First-principles data

crystal	symmetry	system	theory	result
LaScAg2	Fm-3m	-	DFT (PBE)	formation energy -0.21 eV per atom
cubic K(PF₆)Kr	F4̄3m	-	DFT (r2SCAN)	hole self-trapping energy 1.89 eV; depth of the self-trapped hole's level 4.52 eV
10^20.15 cm⁻³ Ga-doped Ge after growth at 600 °C in 10^−1 bar of hydrogen followed by an anneal at 300 °C	-	-	VASP (PBEsol with hybrid band edges)	log10 of the holes per cm³ 20.15; log10 of the compensating charge per cm³ 12.61; supersaturation -0.139 eV
Pd2ZnH2	I4/mmm	-	DFT (PBE)	volume 10.2 Å³ per atom
CaBe2Ge2-type YIr₂Si₂	-	-	DFT (r2SCAN)	density 10.61 g/cm³; energy above competing phases 28 meV/atom; cohesive energy 6.69 eV/atom; states at Fermi level 0.44 per eV per atom
TlInCl6	P312	(0001) surface	DD-RSH-CAM, with the vacuum from r²SCAN+rVV10	ionisation energy by DD-RSH-CAM 9.98 eV; electron affinity by DD-RSH-CAM 4.85 eV
h-BN with C substitutions at B sites (0,0), (1,1), (2,1) and N sites (0,0), (1,0), (2,0) under an applied strain of (+2%, 0%)	-	-	our DFT code (PBE)	zero-phonon line 2.393 eV; Huang-Rhys factor S 1.12; Stark dipole 1.90 D; triplet above the ground state 2.05 eV
Sr3V2O8	R-3m	neutral O vacancy, O-rich	DFT (r2SCAN)	formation energy 5.37 eV
tetragonal Zr₂Si₂AsTe	I4/mmm	-	DFT (r2SCAN)	density 5.76 g/cm³; energy above competing phases 42 meV/atom; cohesive energy 5.16 eV/atom; states at Fermi level 0.28 per eV per atom
tetragonal AuO₂	P4₂/mnm	-	DFT (r2SCAN)	net magnetic moment 0.00 μB per atom
cubic Mn₄Ni₅Sb₄	P4̄3m	-	DFT (r2SCAN)	largest atomic moment 3.89 μB; magnetisation 0.94 T; size of the spin polarisation at Fermi level 6 %; lead of parallel spins over the best other order 109 meV per magnetic atom
tetragonal CsAu(IO₃)₄	I4̄	-	DFT (r2SCAN)	density 4.66 g/cm³; energy above competing phases 78 meV/atom; cohesive energy 2.78 eV/atom
orthorhombic SrBr₂	Pnma	-	hybrid DFT (HSE06)	computed band gap 5.59 eV
monoclinic CaCeBi₂O₆	Cm	-	DFT (r2SCAN)	volume 15.3 Å³ per atom
monoclinic CaAlSiN₃	Cc	-	an estimate of Ce³⁺'s light (PBEsol ΔSCF and a learned potential's force constants, scaled to measurement)	estimated energy of Ce³⁺'s 5d-4f emission 2.34 eV
cubic RbPd₂	Fd3̄m	(111) facet	r²SCAN+rVV10	work function 2.25 eV
monoclinic Cs₂Cu(SH)S	C2/m	-	hybrid DFT (HSE06)	computed band gap 2.46 eV
triclinic CuSnF₆	P1̄	-	DFT (r2SCAN)	net magnetic moment 0.00 μB per atom
atom of indium dislodged from its site in an InAs lattice held at +2.5% strain	-	-	PBEsol Born-Oppenheimer dynamics	displacement threshold 6.40 eV
gugiaite (Ca₂BeSi₂O₇)	-	-	DFT (r2SCAN)	formation energy -3.24 eV per atom
rhombohedral Li₃Sr₃Zn₂P₂	R3m	-	DFT (r2SCAN)	formation energy -0.73 eV per atom
hexagonal LaThN₂	P6₃/mmc	-	DFT (r2SCAN)	formation energy -1.67 eV per atom
AlAs with a thickness of 0.6 µm and a doping concentration of 2 × 10¹⁵ cm⁻³	-	-	PBE bands matched to HSE06, with golden-rule ionisation and PBE phonon scattering in an energy-diffusion equation	field at which holes ionise 10⁴ times per cm 0.537 MV/cm
rhombohedral Be₂PoTe	R3m	-	hybrid DFT (HSE06)	computed least direct gap 3.05 eV